DFT results

Compound  Space group  Case  Functional  Remark  Result  lab value
Ba5Sb2OS  P4/mmm, #123  -  AM05  -  electron effective mass m* 0.20 mₑ  -
BeZn2STe2  P63mc, #186  -3% isotropic strain within the (11-20) plane  PET-OMAD-S (machine-learned potential)  -  volume 22 Å³ per atom  -
Cd2AgSn  F-43m, #216  -  DFT-LDA  -  volume 20 Å³ per atom  -
MgHf3N4  Pm-3m, #221  -  DFT (PBEsol)  -  lowest zone-center optical phonon frequency (negative if imaginary) 139.7 cm-1  -
orthorhombic GdScO3  -  under uniaxial strain of -1% in the [001] direction  DFT (PBEsol)  -  d_max from Gd to its first coordination shell 2.852 Å; average transverse strain 0.314 %  -
MgTa2O6  Amm2  -  r2SCAN meta-GGA  doubtful  hole effective mass (harmonic mean over directions) 3.234 mₑ  -
B2PAs  P-4m2, #115  -0.75% isotropic strain within the (100) plane  DFT (PBEsol)  without LO-TO splitting  highest-frequency Γ mode without LO–TO splitting 771 cm-1  -
ZrV2N3  P4/nmm, #129  -  DFT (PBEsol)  -  formation energy per atom -1.3 eV per atom  -
Al3GaO4  P1  +2.4% uniaxial strain along [001]  HSE06 hybrid DFT  -  computed minimum direct energy gap 3.617 eV  -
MgVO3  Cmcm, #63  under uniaxial strain of -2% in the [001] direction  DFT (PBEsol)  -  volume 14 Å³ per atom  unstrained MgVO3 (Cmmm): volume 13.88 Å³/atom (diffraction)
Cd3PbSe4  Pm-3m, #221  -  HSE06 hybrid DFT  -  computed bandgap 0.0 eV  -
Pb3Zr2SnO9  P3m1, #156  -  DFT (PBEsol)  -  formation energy per atom -2.2 eV per atom  -